Computed values

Compound & Space group & Case & Functional & Result & expt. \\
\hline
Cr2B & I4/mcm & - & r²SCAN & mean atomic volume 9.2 Å³ per atom & volume 9.67 Å³/atom (diffraction) \\
Na3Ca2NbO6 & Fddd & - & r²SCAN & mean atomic volume 12.6 Å³ per atom & - \\
Zn2H2O & #119 & (0 0 1) slab & r²SCAN & VBM depth below vacuum 6.41 eV & - \\
KMg2InO4 & #10 & - & G₀W₀@r2SCAN & calculated G₀W₀ quasiparticle band gap 5.12 eV & - \\
LiBaTeF & #129 & (1 0 2) slab & r2SCAN+rVV10 & ionisation potential from a semi-local functional 4.56 eV; semilocal EA 1.52 eV & - \\
HfTi2O6 & #141 & - & HSE & calculated Eg 3.66 eV & - \\
Hf4NbC4N & #12 & - & r²SCAN & G 206 GPa; Young's modulus of elasticity 490 GPa & - \\
NaY2Al7C7 & P-6m2 & - & r2SCAN, harmonic & lowest Γ-point optical phonon frequency (r2SCAN, negative if imaginary) 62 cm-1; highest Γ-point phonon frequency without LO-TO splitting (r2SCAN) 833 cm-1; lowest phonon frequency at cell-doubling wave vectors from r2SCAN (negative values denote imaginary modes) -79 cm-1; phonon ω_min (r2SCAN, negative if imaginary, else 0) -79 cm-1; maximum phonon frequency (r2SCAN) 854 cm-1 & - \\